Computed values

Q: What does GGA-PBEsol give for the potassium magnesium zinc phosphide KMg₂Zn₂P₃ (#166)?
A: The net magnetization is 0.00 μ_B/atom.

Q: What does r²SCAN give for yttrium phosphate (YPO₄) (#63) (remark: without LO-TO splitting)?
A: The top zone-centre optical mode is 1174 cm⁻¹.
When YPO4 (I41/amd) is measured, the highest zone-centre phonon is 1058 cm⁻¹ (Raman).